EuMgPtSn in F-43m / PBE / largest atom-resolved magnetic moment 6.65 μ_B / spontaneous magnetization 0.00 T / magnitude of the spin polarization at the Fermi level 0.0 % / energy of the lowest non-ferromagnetic order relative to the ferromagnetic state -15 meV per magnetic atom
double perovskite La2CoPtO6 / r2SCAN+U / largest atom-resolved magnetic moment 2.56 μ_B / spontaneous magnetization 0.00 T / energy of the lowest non-ferromagnetic order relative to the ferromagnetic state -3 meV per magnetic atom; vs expt.: ordered moment 2.8 μB (monoclinic double perovskite, for Co, 12 K, neutron powder diffraction)
RbCr2H5S in Amm2 / r2SCAN / largest atom-resolved magnetic moment 2.03 μ_B / spontaneous magnetization 0.00 T / energy of the lowest non-ferromagnetic order relative to the ferromagnetic state -250.6 meV per magnetic atom
NiTi(OH)6 in R3 / r2SCAN+U+rVV10 / largest atom-resolved magnetic moment 1.71 μ_B / spontaneous magnetization 0.00 T / energy of the lowest non-ferromagnetic order relative to the ferromagnetic state -2 meV per magnetic atom
VMnAs2 in Pmc21 / r2SCAN / largest atom-resolved magnetic moment 3.53 μ_B / spontaneous magnetization 0.00 T / magnitude of the spin polarization at the Fermi level 0.0 %
Cs2AgTeBr6 in I4/mmm / r2SCAN+rVV10 / largest atom-resolved magnetic moment 0.26 μ_B / spontaneous magnetization 0.00 T / magnitude of the spin polarization at the Fermi level 0.0 % / energy of the lowest non-ferromagnetic order relative to the ferromagnetic state -40 meV per magnetic atom
CaFe2SiO6 in C2 / r2SCAN / largest atom-resolved magnetic moment 3.87 μ_B / spontaneous magnetization 0.00 T / energy of the lowest non-ferromagnetic order relative to the ferromagnetic state -240 meV per magnetic atom
RuV3O8 in C2/m / r2SCAN+U / largest atom-resolved magnetic moment 1.06 μ_B / spontaneous magnetization 0.48 T / energy of the lowest non-ferromagnetic order relative to the ferromagnetic state 2 meV per magnetic atom
RbMnCrSe2 in I-4m2 / r2SCAN / largest atom-resolved magnetic moment 4.01 μ_B / spontaneous magnetization 0.00 T / energy of the lowest non-ferromagnetic order relative to the ferromagnetic state -567.6 meV per magnetic atom
Zn4MnO5 in P3m1 / r2SCAN+U / largest atom-resolved magnetic moment 3.96 μ_B / spontaneous magnetization 0.00 T / energy of the lowest non-ferromagnetic order relative to the ferromagnetic state -124 meV per magnetic atom
Nb2Mn3Si in P63/mmc / r2SCAN (remark: the magnetic order is undecided) / largest atom-resolved magnetic moment 2.11 μ_B / spontaneous magnetization 0.00 T / magnitude of the spin polarization at the Fermi level 0.0 % / energy of the lowest non-ferromagnetic order relative to the ferromagnetic state -42 meV per magnetic atom
LiCuO2 in R-3m / HSE06+D3 / largest atom-resolved magnetic moment 1.09 μ_B / spontaneous magnetization 0.00 T / energy of the lowest non-ferromagnetic order relative to the ferromagnetic state -6 meV per magnetic atom
KMnFeAs2 in Cccm / r2SCAN / largest atom-resolved magnetic moment 3.85 μ_B / spontaneous magnetization 0.00 T
MnCoPtAl in R-3m / r2SCAN / largest atom-resolved magnetic moment 3.69 μ_B / spontaneous magnetization 1.11 T / magnitude of the spin polarization at the Fermi level 66 % / energy of the lowest non-ferromagnetic order relative to the ferromagnetic state 87 meV per magnetic atom
K2Fe6O9 in P-1 / r2SCAN+U / largest atom-resolved magnetic moment 3.81 μ_B / spontaneous magnetization 0.00 T / energy of the lowest non-ferromagnetic order relative to the ferromagnetic state -206 meV per magnetic atom
SrMoF6 in Fm-3m / r2SCAN+U / largest atom-resolved magnetic moment 1.10 μ_B / spontaneous magnetization 0.00 T / energy of the lowest non-ferromagnetic order relative to the ferromagnetic state -1 meV per magnetic atom
W2Co3Si Laves phase / r2SCAN (remark: the magnetic order is undecided) / largest atom-resolved magnetic moment 0.22 μ_B / spontaneous magnetization 0.12 T / magnitude of the spin polarization at the Fermi level 19 % / energy of the lowest non-ferromagnetic order relative to the ferromagnetic state 2 meV per magnetic atom
GdCuAs2 in P21/m / r2SCAN / largest atom-resolved magnetic moment 7.04 μ_B / spontaneous magnetization 0.00 T / magnitude of the spin polarization at the Fermi level 0.0 % / energy of the lowest non-ferromagnetic order relative to the ferromagnetic state -6.4 meV per magnetic atom
Fe2MnGa in R-3m / r2SCAN (remark: the magnetic order is undecided) / largest atom-resolved magnetic moment 3.28 μ_B / spontaneous magnetization 1.90 T / magnitude of the spin polarization at the Fermi level 60 % / energy of the lowest non-ferromagnetic order relative to the ferromagnetic state 0.0 meV per magnetic atom
CaYMoO4 in P4122 / r2SCAN+U / largest atom-resolved magnetic moment 1.78 μ_B / spontaneous magnetization 0.00 T / energy of the lowest non-ferromagnetic order relative to the ferromagnetic state -37 meV per magnetic atom
FeScF6 in Imma / r2SCAN+U / largest atom-resolved magnetic moment 4.11 μ_B / spontaneous magnetization 0.00 T / energy of the lowest non-ferromagnetic order relative to the ferromagnetic state -43 meV per magnetic atom
TlRu(SO4)2 in C2/m / r2SCAN / largest atom-resolved magnetic moment 0.61 μ_B / spontaneous magnetization 0.00 T / energy of the lowest non-ferromagnetic order relative to the ferromagnetic state -18 meV per magnetic atom
Sc5OsPb3 in P63/mcm / r2SCAN / largest atom-resolved magnetic moment 0.30 μ_B / spontaneous magnetization 0.00 T / magnitude of the spin polarization at the Fermi level 0.0 % / energy of the lowest non-ferromagnetic order relative to the ferromagnetic state -5 meV per magnetic atom
NiOsF6 in R-3 / r2SCAN+U / largest atom-resolved magnetic moment 1.73 μ_B / spontaneous magnetization 0.00 T